DFT results

SnPS3 (space group R-3, No. 148) | PBE+D2 (remark: doubtful: it includes the strain energy of another functional's geometry) | ΔEf -0.4 eV/atom
Zr2N2ClBr (space group R3m, No. 160) | LDA | ΔEf -2.3 eV/atom
GeBi2Te4 (space group R3m) | r2SCAN+rVV10 (remark: doubtful: it includes the strain energy of another functional's geometry) | ΔEf -0.2 eV/atom [measured: GeBi2Te4 (alloy, R-3m): formation enthalpy = -114 kJ/mol (quantitative DTA)]
SrF2 (space group Pnma) | PET-MAD-S 1.6 (machine-learned potential) | ΔEf -4.2 eV/atom [measured: SrF2 (Fm-3m): formation enthalpy = -1215 kJ/mol (298 K)]
MnNi2Pd3Ge3 (space group Amm2, No. 38) | AM05 | ΔEf -0.4 eV/atom
Cd3STe2 (space group I-4m2) | PET-MAD-S 1.6 (machine-learned potential) | ΔEf -0.6 eV/atom
Sc6InSnC2 (space group Fm-3m, No. 225) | PET-OMat-S (machine-learned potential) | ΔEf -0.8 eV/atom
SbSeI (space group Pnma) | PBEsol | ΔEf -0.4 eV/atom [measured: formation enthalpy = -22.3 kcal/mol (vapour pressure measurement)]
Cu6SbAsSe8 (space group Amm2, No. 38) | PBE | ΔEf -0.1 eV/atom
KNaBi2Hf4O12 (space group Pmm2) | SevenNet-l3i5 (machine-learned potential) | ΔEf -2.7 eV/atom
Bi4S3Te3 (space group C2/m, No. 12) | PET-MAD-S 1.6+D3(BJ) (machine-learned potential) | ΔEf -0.4 eV/atom
Ge3Si (space group Cm, No. 8) | PBEsol | ΔEf 0.0 eV/atom
CoIrNi2Si8 (space group R-3m, No. 166) | LDA (remark: doubtful: it includes the strain energy of another functional's geometry) | ΔEf -0.5 eV/atom
HfZrSe2Te2 (space group Pm, No. 6), freestanding sheet, 1 layer | PBE+D3(BJ) | ΔEf -1.0 eV/atom
LaCrGe3 (space group P63/mmc, No. 194) | r2SCAN (remark: doubtful: it includes the strain energy of another functional's geometry) | ΔEf -0.5 eV/atom
In5GaPSbAs4 (space group Cm) | PBE | ΔEf -0.2 eV/atom
Bi2PV3C6, freestanding sheet | LDA | ΔEf 0.8 eV/atom
CoPdGe2 (space group P21, No. 4) | SevenNet-l3i5 (machine-learned potential) | ΔEf -0.3 eV/atom
Sn3SiGe4 (space group P3m1, No. 156) | LDA (remark: doubtful: it includes the strain energy of another functional's geometry) | ΔEf 0.1 eV/atom
wurtzite AlP (space group P63mc) | r2SCAN (remark: doubtful: it includes the strain energy of another functional's geometry) | ΔEf -0.8 eV/atom [measured: AlP (zinc blende, F-43m): formation enthalpy = -167 kJ/mol, or -0.865 eV/atom (298 K)]
AlB4As5 (space group R3m) | PBEsol | ΔEf 0.0 eV/atom
anhydrite-type NaO4Cl | PBEsol | ΔEf -0.7 eV/atom [measured: formation enthalpy = -378 kJ/mol]
boron subphosphide (space group R-3m, No. 166) | PBE | ΔEf -0.3 eV/atom [measured: formation enthalpy = -129.7 kJ/mol, or -0.19204 eV/atom (298 K, from white phosphorus; uncertainty up to 25 kcal/mol; assumed Debye temperature used, vapour equilibrium)]
Ir2PdNiSiGe3 (space group Pm) | LDA | ΔEf -0.4 eV/atom
In2PSb (space group P-4m2) | PBEsol+D3(BJ) | ΔEf 0.0 eV/atom
MnPtSb (space group P42/mmc, No. 131) | r2SCAN+rVV10 (remark: doubtful: it includes the strain energy of another functional's geometry) | ΔEf -0.4 eV/atom
HfTa3O8 (space group I4/mmm, No. 139) | PBEsol | ΔEf -2.7 eV/atom
Ag5PS4 (space group Cmc21, No. 36) | PBEsol | ΔEf -0.1 eV/atom
FePdSi4 (space group R-3m, No. 166) | LDA (remark: doubtful: it includes the strain energy of another functional's geometry) | ΔEf -0.4 eV/atom
manganese phosphorus trisulfide (space group C2/m, No. 12), freestanding sheet, 1 layer | rev-vdW-DF2 (remark: not the ground state) | ΔEf -0.4 eV/atom
Pd2AsPBr2 (space group P21, No. 4) | PBEsol (remark: doubtful: it includes the strain energy of another functional's geometry) | ΔEf -0.2 eV/atom
Li4Sn3GeN4O4 (space group P1, No. 1) | MACE-MPA-0 (machine-learned potential) | ΔEf -1.1 eV/atom